Calculated properties

With RPBE, we obtain for Pt4GeSi3 [Pm] a heat of formation of -0.57 eV atom⁻¹.
Calculations on YNbO4 [P2/c] (started as P2/c) with MACE-MPA-0 (machine-learned potential) yield a heat of formation of -3.27 eV atom⁻¹.
With DFT (PBEsol), we obtain for TiTaSiGe [Pmm2] a heat of formation of -0.40 eV atom⁻¹.
Calculations on Mo2SSe2Te [P3m1] (P3m1-ordered, unlike-pair fraction 27%) with PET-OMAD-S (machine-learned potential) (remark: doubtful: it includes the strain energy of another functional's geometry) yield a heat of formation of -0.63 eV atom⁻¹.
Calculations on ScAsO4 [I-4] with revPBE+D3(BJ)-ATM yield a heat of formation of -2.02 eV atom⁻¹.
Measurements on SiO2 (P3221) find a formation enthalpy of -217 kcal/mol (α-quartz, 298 K). With DFT-LDA, we obtain for alpha-quartz silicon(IV) oxide (remark: doubtful: it includes the strain energy of another functional's geometry) a heat of formation of -3.17 eV atom⁻¹.
With MACE-MPA-0 (machine-learned potential), we obtain for SrSnZr2O6 [Pmm2] a heat of formation of -2.97 eV atom⁻¹.
With PET-MAD-S 1.6 (machine-learned potential), we obtain for Ti3Nb2Al11 [P4mm] a heat of formation of -0.42 eV atom⁻¹.
With DFT (PBEsol), we obtain for zirconium(IV) selenide (ZrSe2) [Pca21] a heat of formation of -1.24 eV atom⁻¹.
With AM05, we obtain for CsRbI2 [P4/mmm] a heat of formation of -1.54 eV atom⁻¹.
With SevenNet-0+D3(BJ) (machine-learned potential), we obtain for HgZrTa2O8 [Cm] a heat of formation of -2.51 eV atom⁻¹.
Calculations on Ru2AsTe [Pmm2] with DFT (r2SCAN) yield a heat of formation of 0.08 eV atom⁻¹.
Calculations on GeSi3O8 [R3m] with DFT (r2SCAN) (remark: doubtful: it includes the strain energy of another functional's geometry) yield a heat of formation of -2.68 eV atom⁻¹.
Calculations on HfZrGe2O8 [I-4] with DFT (PBEsol) yield a heat of formation of -2.66 eV atom⁻¹.
With PET-OMat-S (machine-learned potential), we obtain for Heusler MnRu2Si [Fm-3m] a heat of formation of -0.46 eV atom⁻¹.
In the lab, SiC (P63mc) shows a formation enthalpy of -66.6 kJ/mol (4H). With optB86b-vdW, we obtain for 4H-carborundum (remark: doubtful: it includes the strain energy of another functional's geometry) a heat of formation of -0.29 eV atom⁻¹.
Measurements on MgS (niningerite, Fm-3m) find a formation enthalpy of -348 kJ/mol, or -1.8 eV/atom (298.15 K). Calculations on MgS [F-43m] with PET-OMAD-S (machine-learned potential) yield a heat of formation of -1.42 eV atom⁻¹.
Calculations on Hf2ZrNbO8 [R3m] with DFT (r2SCAN) yield a heat of formation of -3.40 eV atom⁻¹.
With MACE-MPA-0 (machine-learned potential), we obtain for LaNiIn2 [Cmmm] a heat of formation of -0.44 eV atom⁻¹.
Calculations on Al4C2Si [R3m] with DFT (PBE) yield a heat of formation of 0.18 eV atom⁻¹.
With vdW-DF-C09, we obtain for Li2H6SeSO10 [P1] (remark: doubtful: it includes the strain energy of another functional's geometry) a heat of formation of -1.24 eV atom⁻¹.
Calculations on ScTaSb2Cl2 [P2/m] with PBE+D3(BJ) yield a heat of formation of -0.68 eV atom⁻¹.
Calculations on BiSbSeTe2 [R3m] with PBE+D3(BJ) yield a heat of formation of -0.25 eV atom⁻¹.
As measured, Ag3Sb (Pmmn) has a formation enthalpy of 0.841 kJ/mol, or 0.00218 eV per atom (extrapolated from 350–500 K, at 298 K, by a solid-state galvanic cell). With PBE+D3(BJ), we obtain for Ag3Sb [Pmmn] (remark: doubtful: it includes the strain energy of another functional's geometry) a heat of formation of 0.02 eV atom⁻¹.
When HgS (phase not stated) is measured, the formation enthalpy is -0.3014 eV/atom (298 K). Calculations on HgS [P63mc] (started as P63mc (form 2)) with MACE-MPA-0 (machine-learned potential) yield a heat of formation of -0.13 eV atom⁻¹.
Calculations on Heusler Ru2FeSi with MACE-MPA-0 (machine-learned potential) yield a heat of formation of -0.36 eV atom⁻¹.
Calculations on AgIn2 [R-3m] with DFT (PBE) yield a heat of formation of 0.05 eV atom⁻¹.
With LAK, we obtain for HfGeSi2O8 [P2221] (remark: doubtful: it includes the strain energy of another functional's geometry) a heat of formation of -2.73 eV atom⁻¹.
With PBE+U, we obtain for EuYPt [Pnma] a heat of formation of -0.81 eV atom⁻¹.
With DFT (PBE), we obtain for Fe2AsI [P-6m2] (remark: doubtful: it includes the strain energy of another functional's geometry) a heat of formation of 0.24 eV atom⁻¹.
Calculations on LiSn2C4 [Amm2] with SevenNet-l3i5 (machine-learned potential) (remark: doubtful: it includes the strain energy of another functional's geometry) yield a heat of formation of 0.61 eV atom⁻¹.
With PET-OMat-S (machine-learned potential), we obtain for Ag3In4Bi [Pm] a heat of formation of 0.01 eV atom⁻¹.